{"formula": "Ba1 S3", "sg": "P2_12_12", "xc": "r²SCAN+rVV10", "average volume per atom [Å³/atom]": 26.5, "observed": "volume 24.16 Å³/atom (diffraction)"}
{"formula": "Sc3 Se4", "sg": "Cmmm", "case": "(110) slab, terminated by a half-occupied layer of Sc, with 2 Se beneath", "xc": "r2SCAN meta-GGA", "work function Φ [eV]": 2.37}
{"formula": "Ca4ZnGa3", "sg": "Pmm2", "case": "(010) surface, ending in Ca2ZnGa over Ca2Ga2", "xc": "r2SCAN meta-GGA", "work function Φ [eV]": 3.13}
{"formula": "Ga2 Mg5 Sr1", "sg": "Immm", "case": "(010) slab, terminated by 2 Mg, with SrMgGa2 beneath", "xc": "r2SCAN meta-GGA", "E_surf [J m⁻²]": 0.75}